Q: What does PBEsol give for PdRh3Co6 (Amm2, #38)?
A: The volume is 11.9 Å³ per atom.

Task: estimate the r2SCAN result for AlInGa2Sb3As (Cm, #8) (remark: doubtful).
Answer: electron effective mass 0.13 electron masses

Task: estimate the DD-RSH-CAM result for wurtzite GaP (P63mc) (-1.5% biaxial strain in the (11-20) plane).
Answer: calculated band gap 1.90 eV
Experiment gives GaP (P63mc) a band gap of 2.19 eV (nanostructure, film, 10 K, photoluminescence excitation).

Q: What does r2SCAN give for Y3Hf2ZrP6 (C2/m)?
A: The calculated band gap is 0.00 eV.

Q: What does PET-OMAD-S (machine-learned potential) give for AlBP2 (P3m1, #156) (at p = 1.5 GPa)?
A: The volume is 15.5 Å³ per atom.

Task: estimate the MS2 result for MnPd2O6 (P-31m).
Answer: largest spin moment on one atom 2.681 μB

Task: estimate the r2SCAN result for Zn2Cd2SSe2Te (Amm2, #38).
Answer: density 5.322 g/cm³, mean distance to the nearest neighbour 2.495 Å, lattice constant a 4.183 Å, lattice constant b 8.361 Å, lattice constant c 12.01 Å and mean distance from Cd to its 4 nearest neighbours 2.659 Å

Q: What does PET-MAD-S 1.6 (machine-learned potential) give for SrPbSO6 (P312, #149) (remark: without LO-TO splitting)?
A: The highest zone-center phonon is 712 cm⁻¹.

Task: estimate the PBEsol+DMFT result for ScTiCu4Al2 (P4/mmm, #123).
Answer: largest lasting moment of a d shell in the paramagnet 0.054 μB, largest instantaneous moment of a d shell 1.645 μB and mass enhancement of the quasiparticles 1.063

Q: What does HSE06 give for MgB2SeS3 (Cm, #8) ((100)-plane biaxial strain: +2.25%)?
A: The longest distance from Mg to its first shell of neighbours is 2.658 Å and the strain normal to the (100) plane is -0.766 %.

Q: What does r2SCAN give for MgFe2SiP (I4mm, #107) (remark: without LO-TO splitting)?
A: The highest zone-center phonon is 457 cm⁻¹.

Task: estimate the r2SCAN result for CoB (cobalt monoboride) (P6_3/mmc, #194).
Answer: resistivity from phonons at 300 K (in the basal plane) 8.183 μΩ cm, resistivity from phonons at 300 K (along c) 4.464 μΩ cm, electron-phonon coupling constant λ 0.116 and electrons' mean free path at 300 K 24.75 nm
Experiment gives CoB (Pnma) a resistivity of 76 μΩ cm (298 K).

Q: What does PET-OMAD-S (machine-learned potential) give for SrCuH3 (Cmc21)?
A: The lowest optical phonon at the zone centre (negative if imaginary) is 101.5 cm⁻¹.

Task: estimate the LDA result for RhPt2Ga2 (P-3m1, #164) (remark: without LO-TO splitting).
Answer: highest zone-center phonon 240 cm⁻¹

Q: What does r²SCAN+D3(BJ) give for BaRhO6I (P312, #149) (under +6.75% shear between [11-20] and [0001])?
A: The static dielectric constant is 10.5.

Q: What does r²SCAN+SOC give for NbRh3 (Pm-3m, #221) ((111)-plane biaxial strain: -3%)?
A: The calculated band gap is 0.00 eV.

Q: What does r2SCAN give for MnCoNi10 (C2/m, #12)?
A: The volume is 10.8 Å³ per atom.

Q: What does r2SCAN give for AcSBr (P4/nmm, #129) (uniaxial strain ε = -1.2% along [001])?
A: The volume is 31.9 Å³ per atom.

Task: estimate the PET-OMat-S (machine-learned potential) result for WRh3 (Pm-3m, #221).
Answer: shear modulus (Hill average) 147.7 GPa, Young's modulus (Hill average) 376.1 GPa, elastic constant C11 415.7 GPa, elastic constant C12 206.2 GPa, elastic constant C44 186.0 GPa and Poisson's ratio (Hill average) 0.273

Q: What does HLE16 give for Al3AsSb2 (I-4m2, #119) ((001)-plane biaxial strain: -1.2%)?
A: The calculated smallest direct gap is 1.354 eV.

Task: estimate the HSE06 result for HfTiAl4 (F-43m, #216).
Answer: volume 16.5 Å³ per atom

Q: What does r²SCAN+D3(BJ) give for BiSbSe2Te (P21/m) (at 3 GPa) (remark: without LO-TO splitting)?
A: The highest zone-center phonon is 194 cm⁻¹.
Experiment gives BiSbSe2Te (alloy, R-3m) at ambient pressure a highest zone-centre phonon of 186.6 cm⁻¹ (5 K, Raman).

Task: estimate the HSE06 result for WMo4 (R-3m, #166) (remark: without LO-TO splitting).
Answer: highest zone-center phonon 253 cm⁻¹

Task: estimate the PBEsol result for Sc2GaAlN4 (I-4, #82) ((001)-plane biaxial strain: +2.4%).
Answer: energy relative to the unstrained cell 4.402 meV/atom and mean in-plane stress, positive in tension 2.187 GPa

Q: What does MACE-MPA-0 (machine-learned potential) give for NaMnSb (P4/nmm, #129) (uniaxial strain ε = -1.5% along [100])?
A: The volume is 26.3 Å³ per atom.

Q: What does rMS-RPBEl give for AgGaSe2 (silver gallium selenide) (R-3m, #166)?
A: The calculated band gap is 0.00 eV.
Measurements on AgGaSe2 (I-42d) find a band gap of 1.76 eV (powder, room-temperature reflectance).

Q: What does r²SCAN+D3(BJ) give for zircon-type lutetium orthovanadate (uniaxial strain ε = -1% along [110])?
A: The mean electronic relative permittivity is 4.154 and the long-wavelength refractive index (mean over directions) is 2.038.

Task: estimate the rMS-RPBEl result for Cd3InGa2P3Se3 (Cm).
Answer: volume 25.6 Å³ per atom

Q: What does r2SCAN give for delafossite PtCoO2 ((0001)-plane biaxial strain: -1.2%)?
A: The volume is 10.0 Å³ per atom.

Q: What does PBEsol give for orthorhombic cesium lead bromide?
A: The volume is 36.7 Å³ per atom.
When it is measured, the volume is 39.66 Å³/atom (293 K, diffraction).

Q: What does r2SCAN give for Au2Ga2SeS3 (Cm, #8)?
A: The volume is 24.6 Å³ per atom.

Q: What does r²SCAN+SOC give for FeBe3 (P4/mmm, #123) (uniaxial strain ε = -0.8% along [110]) (remark: not the ground state)?
A: The magnetic moment is 0.00 μB per atom.